Calculated properties

| formula | space group | system | method | remark | result | measured |
|---|---|---|---|---|---|---|
| ZrSnPt2Se8 | P1, no. 1 | - | HSE06 | - | theoretical energy gap 1.09 eV | - |
| Mn3Fe2Co2 | R3m | -0.5% biaxial strain in the (0001) plane | r2SCAN | - | V/N 10.1 A^3/atom | - |
| wurtzite InAs | P63mc | +4.5% shear strain between [0001] and [1-100] | r2SCAN0 | doubtful | theoretical direct band gap 1.360 eV | InAs (wurtzite, P63mc): band gap = 0.48 eV (nanostructure, 10 K, polarized photocurrent spectroscopy) |
| ordered Ba0.25Sr0.5Ca0.25S | Cmmm, no. 65 | under biaxial strain of -1% in the (001) plane | TPSS | - | theoretical direct band gap 2.353 eV | - |
| La2VAlO6 | P4/mmm, no. 123 | - | PBEsol | - | elastic constant C13 130.9 GPa; elastic constant C33 374.9 GPa; elastic constant C44 103.5 GPa; largest on-site spin moment 1.379 Bohr magnetons; polycrystalline Poisson's ratio ν (Hill average) 0.271; longitudinal wave velocity of the polycrystalline aggregate 7.257 km/s | - |
| Co3Zn4 | R-3m, no. 166 | - | PBEsol | doubtful: the cells may differ in a second way, such as a distortion that only some of them made, so their differences needn't come from the stated change | bulk modulus K 147 GPa | - |
| ordered Zr0.5Ti0.5Te2 | P2/m, no. 10 | uniaxial ε_[001] = +2%, ε⊥ = 0 | rSCAN | - | D(E) averaged from about 0.2 eV below to about 0.2 eV above EF 0.313 states/eV per atom | - |
| MoCo5Si4 | P4/mmm | on the lattice of MoRu5Si4 | PBEsol | - | mean nearest-neighbour distance 2.473 Å; mean radius of the first coordination shell around the cobalt site 2.617 Å | - |
| Al2OTe2 | Imm2, no. 44 | - | PBEsol | - | ΔEf -1.08 eV atom⁻¹ | - |
| NpAu2Ge2 | I4/mmm, no. 139 | - | MACE-MPA-0 (machine-learned potential) | not the ground state | ΔEf -0.11 eV atom⁻¹ | - |
| CoPdSi2 | P21, no. 4 | - | PBEsol | without LO-TO splitting | maximum zone-center phonon frequency (no LO-TO splitting) 377 cm-1 | - |
| Hf4Ru5Zn | P4/mmm, no. 123 | under an applied pressure of 5 GPa | r2SCAN | - | V/N 15.8 A^3/atom | - |